formula & symmetry & system & method & result & experiment \\
\hline
tetragonal lanthanum aluminate (LaAlO3) & I4/mcm, #140 & - & PBEsol & CBM effective mass 0.54 m₀ & - \\
monoclinic ordered Sn0.5Si0.5O2 & P2, #3 & external pressure of 1.5 GPa & rigid-ion Morse (force field) & average volume per atom 13.9 Å³ per atom & - \\
orthorhombic Pb2FeNbO6 & Pmm2, #25 & ferromagnetically ordered & PBEsol & unit-cell parameter a 3.918 Å; b 8.076 Å; unit-cell edge length c 4.002 Å; mass density 8.644 g/cm³; ⟨d_NN⟩ 2.042 Å & PbNb0.5Fe0.5O3 (alloy, rhombohedral perovskite, R3m): density 8.47 g/cm³ (ceramic, 298 K, X-ray density, X-ray diffraction) \\
hexagonal WMoS2Se2 & P-6m2, #187 & -4.5% (0001) biaxial strain, out-of-plane dimension fixed & PBE+D3(BJ) & energy relative to the unstrained structure 69.45 meV/atom; mean in-plane stress σ_∥ (positive = tensile) -14.52 GPa & - \\
monoclinic ordered NbAs0.5P1.5 & Cm, #8 & under uniaxial strain of -0.75% in the [001] direction & PBEsol & energy relative to the unstrained structure 0.746 meV/atom; σ (uniaxial, tension positive) -1.830 GPa & - \\
Sc4Al3Ru & Im-3m & - & PBEsol & average volume per atom 18.0 Å³ per atom & - \\
monoclinic In3GaTe2Se2 & C2, #5 & under uniaxial strain of -1.6% in the [001] direction & r²SCAN & unit-cell parameter a 10.83 Å; b 8.620 Å; unit-cell edge length c 6.623 Å; mass density 5.626 g/cm³; ⟨d_NN⟩ 2.705 Å; shortest In–neighbor distance in the first coordination shell 2.610 Å & - \\
rhombohedral Pb3Si & R3m, #160 & - & PET-MAD-S 1.6 (machine-learned potential) & c44 13.31 GPa; ν_H 0.342; longitudinal acoustic velocity (polycrystalline average) 2.733 km s⁻¹; polycrystalline transverse sound velocity 1.339 km s⁻¹; Debye temperature derived from elastic moduli 135.9 K & - \\
FeNi & R-3m & - & SevenNet-l3i5 (machine-learned potential) & average volume per atom 11.3 Å³ per atom & FeNi (P4/mmm): volume 11.49 Å³/atom (diffraction) \\
tetragonal YBi2O4Cl & P4/mmm, #123 & +2.25% (110) biaxial strain, out-of-plane dimension fixed & PBEsol & lowest zone-centre optic mode frequency (negative when imaginary) 51.48 cm-1; direction-averaged optical dielectric constant 5.620; static refractive index n(0) averaged over directions 2.371 & - \\
rutile titanium dioxide & P42/mnm, #136 & - & LDA & average volume per atom 10.1 Å³ per atom & volume 10.39 Å³/atom (300 K, diffraction) \\
NbMnSi & P-62m & - & PBE & average volume per atom 13.8 Å³ per atom & volume 14.07 Å³/atom (diffraction) \\